Simulation summary

Hg4K3CsSb4 [P2/m] (+4.5% strain applied along the [100] axis) was studied in PBE, where its V/N equals 39 Å³ per atom.

Within PBE+D3(BJ), NbScP2I2 [Pm] is found to have a K0 of 23 GPa.

Within LDA, GaIn6As7 [R3m] (+0.5% isotropic strain within the (0001) plane) is found to have a V/N of 27 Å³ per atom.

Within revPBE+D3, CuPt-ordered Ga2PAs is found to have a V/N of 22 Å³ per atom.

Within rev-vdW-DF2, trigonal GST147 (-0.5% isotropic strain within the (0001) plane) is found to have a lattice parameter along the a axis of 4.283 Å, a c of 23.78 Å, a density of 6.387 g cm⁻³, an average nearest-neighbor distance of 3.027 Å, a shortest Ge–neighbor distance in the first coordination shell of 2.996 Å and a maximum first-shell Ge–neighbour separation r_max of 2.996 Å. In experiments on unstrained GeSb4Te7 (hexagonal, P-3m1), a = 4.21, c = 23.65 Å. In experiments on unstrained GeSb4Te7 (trigonal, P-3m1), the density is 6.503 g/cm³ (calculated from lattice parameters).

Within r2SCAN, Fe2KF5 [C2/c] is found to have a total magnetic moment per atom of 0.0 Bohr magnetons per atom.

PdCs2F6 [Fm-3m] (-2% strain applied along the [111] axis) was studied in WC, where its directionally averaged hole effective mass (harmonic mean) equals 3.889 m₀, its strain energy per atom equals 0.524 meV/atom and its longitudinal stress in uniaxial tension (+) or compression (−) equals -0.472 GPa.

Within PET-OMAD-S (machine-learned potential), cadmoselite (cadmium(II) selenide) (-1.2% isotropic strain within the (0001) plane) is found to have a V/N of 28 Å³ per atom. Experiment gives unstrained CdSe (P63mc) a volume of 28.05 Å³/atom (diffraction).

SnPb2SeTe2 [P-3m1] was studied in PBEsol, where its calculated direct band gap equals 0.225 eV.

Pb2SnGeF8 [P4mm] was studied in r2SCAN+rVV10, where its V/N equals 15 Å³ per atom.

Within SevenNet-0 (machine-learned potential), CdInGaO4 [Imma] (-1.5% biaxial strain in the (100) plane) is found to have a strain energy per atom of 4.285 meV/atom and an average of the two in-plane principal stresses (tension taken as positive) of -3.473 GPa.

ZnMgO2 [P-4m2] was studied in PBE, where its lattice parameter along the a axis equals 3.282 Å, its c equals 4.548 Å, its density equals 4.125 g cm⁻³, its average nearest-neighbor distance equals 1.991 Å, its shortest Zn–neighbor distance in the first coordination shell equals 2.007 Å and its maximum first-shell Zn–neighbour separation r_max equals 2.007 Å.

Al2PSb [R-3m] was studied in revPBE+D3(BJ) (remark: doubtful), where its mean Fermi speed equals 10.29 10⁵ m/s.

Within PBEsol, AlIn2PAs2 [Cm] (P = 2 GPa) is found to have an electron band mass of 0.05 m₀.

Within HSE06@PBE, Ga6As3PSb2 [P1] (+3% isotropic strain within the (001) plane) (remark: doubtful: the step to a band edge, which was taken from another method's bands, may not hold here) is found to have a calculated E_gap of 0.0 eV.

Tm2CoGa3 [P63/mmc] was studied in PBE, where its formation energy from the elements equals -0.5 eV/atom.